trigonal Lu2Ge2O5 (space group P-3m1, No. 164) by rVV10 (remark: without LO-TO splitting) → highest zone-center phonon frequency 473 cm⁻¹
tetragonal KNi2Se2 (space group I4/mmm, No. 139), (001) in-plane biaxial strain of -1% by PET-MAD-S 1.6 (machine-learned potential) (remark: without LO-TO splitting) → highest zone-center phonon frequency 220 cm⁻¹
rhombohedral ScGaN2 (space group R-3m, No. 166), (0001) in-plane biaxial strain of +0.5% by PBEsol (remark: without LO-TO splitting) → highest zone-center phonon frequency 632 cm⁻¹
trigonal Zn2SSe (space group P3m1, No. 156), +2.4% biaxial (0001) strain at constant perpendicular cell length by PBEsol (remark: without LO-TO splitting) → highest zone-center phonon frequency 317 cm⁻¹
SiWO5 (space group I4mm) by SevenNet-l3i5 (machine-learned potential) (remark: without LO-TO splitting) → highest zone-center phonon frequency 1019 cm⁻¹
Hf3InN4 (space group Pm-3m) by PBE (remark: without LO-TO splitting) → highest zone-center phonon frequency 473 cm⁻¹
trigonal GeSi3 (space group P3m1, No. 156), (0001) in-plane biaxial strain of +3% by Tersoff (force field) (remark: without LO-TO splitting) → highest zone-center phonon frequency 496 cm⁻¹ [measured: Si0.75Ge0.25 (diamond-type random alloy, Fd-3m): highest zone-centre phonon 502 cm⁻¹ (film, 300 K, Raman scattering)]
Pd2CuAg (space group C2/m) by PBE (remark: without LO-TO splitting) → highest zone-center phonon frequency 211 cm⁻¹
tetragonal Al3Ge2 (space group P4/mbm, No. 127) by PET-OMat-S (machine-learned potential) (remark: without LO-TO splitting) → highest zone-center phonon frequency 288 cm⁻¹
NbZr2CN2 (space group Immm) by PET-OMat-S (machine-learned potential) (remark: without LO-TO splitting) → highest zone-center phonon frequency 604 cm⁻¹
orthorhombic AgCuS (space group Cmcm, No. 63) by PBEsol+D3(BJ) (remark: doubtful: it relaxed to a cell whose proportions differ from the given one's by over 8%; without LO-TO splitting) → highest zone-center phonon frequency 320 cm⁻¹
trigonal Au3InSn4 (space group P-3m1, No. 164) by PET-MAD-S 1.6 (machine-learned potential) (remark: without LO-TO splitting) → highest zone-center phonon frequency 149 cm⁻¹